TaP (P-62m) by GGA-PBE → DOS near E_F (about ±0.2 eV) 0.341 states/eV per atom
tetragonal Y₂PtZn (P4/mmm), +1% (001) biaxial strain by GGA-PBEsol → DOS near E_F (about ±0.2 eV) 0.603 states/eV per atom, Fermi velocity averaged over the Fermi surface 4.766 10⁵ m/s, strain energy 1.953 meV per atom, average in-plane normal stress (+ tensile, − compressive) 1.518 GPa
tetragonal platinum monogermanide (I4̄m2) by PBEsol+SOC → DOS near E_F (about ±0.2 eV) 0.486 states/eV per atom
CsCl-type InRh, same cell size and shape as ZrRh by revTPSS → DOS near E_F (about ±0.2 eV) 0.585 states/eV per atom, Fermi velocity averaged over the Fermi surface 3.904 10⁵ m/s
orthorhombic PtPd₅Si₃ (Amm2), uniaxial [001] strain of +0.75% by GGA-PBE → DOS near E_F (about ±0.2 eV) 0.208 states/eV per atom, strain energy 0.213 meV per atom, σ (uniaxial, tension positive) 0.640 GPa
PdNi (R-3m) by GGA-PBEsol → DOS near E_F (about ±0.2 eV) 1.570 states/eV per atom, Fermi velocity averaged over the Fermi surface 2.955 10⁵ m/s, spin polarisation of the electronic states near the Fermi level -76.55 %, highest spin magnetic moment among all atomic sites 0.850 Bohr magnetons
TiCo (Pm-3m) by GGA-PBE (remark: not the ground state) → DOS near E_F (about ±0.2 eV) 0.859 states/eV per atom, Fermi velocity averaged over the Fermi surface 3.491 10⁵ m/s, spin polarisation of the electronic states near the Fermi level 47.88 %, shear modulus (VRH average) 69.35 GPa, Hill Young's modulus E_H 182.6 GPa, single-crystal elastic constant C11 259.9 GPa [measured: shear modulus = 54 GPa, Young's modulus = 143 GPa, C11 = 203 GPa (rectangular parallelepiped resonance)]
C49 hafnium disilicide (Cmcm) by WC → DOS near E_F (about ±0.2 eV) 0.258 states/eV per atom
CrWN2 (P-6m2) by GGA-PBEsol (remark: not the ground state) → DOS near E_F (about ±0.2 eV) 0.788 states/eV per atom, Fermi velocity averaged over the Fermi surface 3.401 10⁵ m/s, spin polarisation of the electronic states near the Fermi level 11.98 %, highest spin magnetic moment among all atomic sites 0.335 Bohr magnetons
WTiSe₄, free-standing 2D crystal by GGA-PBEsol → DOS near E_F (about ±0.2 eV) 0.506 states/eV per atom
orthorhombic Co₇Rh (Amm2) by GGA-PBEsol → DOS near E_F (about ±0.2 eV) 1.023 states/eV per atom, spin polarisation of the electronic states near the Fermi level -35.03 %, highest spin magnetic moment among all atomic sites 1.661 Bohr magnetons
orthorhombic Ti₂NbGe₆ (C222), -1% (010) biaxial strain by r²SCAN → DOS near E_F (about ±0.2 eV) 0.313 states/eV per atom, strain energy 3.666 meV per atom, average in-plane normal stress (+ tensile, − compressive) -3.607 GPa
tetragonal RhNiCu (I4mm) by GGA-PBE → DOS near E_F (about ±0.2 eV) 1.276 states/eV per atom, Fermi velocity averaged over the Fermi surface 2.724 10⁵ m/s, spin polarisation of the electronic states near the Fermi level -39.50 %, highest spin magnetic moment among all atomic sites 0.664 Bohr magnetons
SnGe3 (P63mc), +3% uniaxial strain along [0001] by r²SCAN → DOS near E_F (about ±0.2 eV) 0.049 states/eV per atom, strain energy 8.794 meV per atom, σ (uniaxial, tension positive) 3.685 GPa
full-Heusler Co₂FeSi by r²SCAN (remark: doubtful) → DOS near E_F (about ±0.2 eV) 0.178 states/eV per atom, spin polarisation of the electronic states near the Fermi level 59.91 %
monoclinic HfNiGe₂Si₂ (C2) by GGA-PBE → DOS near E_F (about ±0.2 eV) 0.546 states/eV per atom